DFT results

When wurtzite MgTe (space group P6_3mc, No. 186) (+1.5% biaxial strain in the (10-10) plane) is calculated with PET-MAD-S 1.6 (machine-learned potential), the average volume per atom is 34.3 A^3/atom. Experimentally, unstrained MgTe (P63mc) has a volume of 32.42 Å³/atom (diffraction).
When ZnSiN2 (space group P3m1, No. 156) (+3% biaxial strain in the (11-20) plane, other dimensions held) is calculated with PET-MAD-S 1.6 (machine-learned potential), the softest optical mode frequency at q = 0 (negative if unstable) is 179.1 cm⁻¹.
We ran rigid-ion Morse (force field) on tetragonal SrZrO3 (space group I4/mcm, No. 140) (+1.2% biaxial strain in the (001) plane) and found that its average volume per atom is 14.4 A^3/atom. Experimentally, unstrained SrZrO3 (Pnma) has a volume of 13.79 Å³/atom (diffraction).
When chromium titanium zirconium nitride (CrTiZrN3) (space group P3m1, No. 156) is calculated with LDA, the magnetization M is 0.35 μ_B/atom.
When hafnium titanium niobium oxide (Hf2TiNbO8) (space group P1, No. 1) is calculated with SevenNet-0 (machine-learned potential), the arithmetic mean of the Voigt and Reuss shear moduli is 74.59 GPa, the Hill-averaged Young's modulus is 192.6 GPa, the Poisson's ratio νH in the Hill approximation is 0.291, the polycrystalline longitudinal sound velocity is 5.708 km/s, the vt (polycrystal) is 3.099 km/s and the Debye temperature from elastic wave velocities is 460.8 K.
We ran HSE06 on FeSb3 skutterudite and found that its max. atomic spin moment ms is 1.495 μB.
We ran PBE on Ga2AlP2Sb (space group I-4m2, No. 119) and found that its average volume per atom is 23.6 A^3/atom.
When zirconium iron bismuth telluride (Zr2FeBiTe2) (space group P-4m2, No. 115) (-3% biaxial strain in the (001) plane) is calculated with PBEsol, the density of states within about 0.2 eV of the Fermi energy is 0.870 states/eV per atom, the near-EF spin polarization is -8.79 %, the max. atomic spin moment ms is 2.339 μB, the ΔE vs. the undeformed cell is 21.21 meV per atom and the direction-averaged in-plane stress σip (positive for tension) is -5.404 GPa.